GaZn$_2$LiS$_4$ (space group I-42m) | DFT-PBEsol | mean atomic volume: 19 Å^3/atom
Bi$_4$Se$_3$O$_4$ (space group Amm2), -3.6% biaxial strain in the (010) plane | DFT-PBEsol | mean atomic volume: 19 Å^3/atom
wurtz-stannite copper zinc silicon sulfide, +0.75% uniaxial strain along [001] | AM05 | mean atomic volume: 18 Å^3/atom [expt.: unstrained Cu2ZnSiS4 (Pmn21): volume = 18.26 Å³/atom (296 K, diffraction)]
CoZnTi$_4$N$_2$ (space group Amm2), -2.4% biaxial strain in the (010) plane | DFT-PBEsol | mean atomic volume: 11 Å^3/atom
Pt2CuAl (space group I4/mmm) | DFT-HSE06 | mean atomic volume: 14 Å^3/atom
Bi$_3$SnIn$_5$Te (space group P1) | MACE-MPA-0+D3(BJ) (machine-learned potential) | mean atomic volume: 37 Å^3/atom
MoPt2-type VPt2 (space group Immm) | SG4 | mean atomic volume: 14 Å^3/atom [expt.: volume = 14.39 Å³/atom (diffraction)]
NaLiZnSe₂ (space group #156) | DFT-r2SCAN | mean atomic volume: 21 Å^3/atom
Ta$_6$CN$_5$ (space group R32) | DFT (LDA) | mean atomic volume: 11 Å^3/atom
AlLa$_2$CaO (space group P4/mmm) | DFT-HSE06 | mean atomic volume: 25 Å^3/atom
PdZnSrGe$_2$ (space group I-4m2) | BLYP | mean atomic volume: 22 Å^3/atom
GeSi$_2$ (space group P-3m1) | MACE-MPA-0 (machine-learned potential) | mean atomic volume: 21 Å^3/atom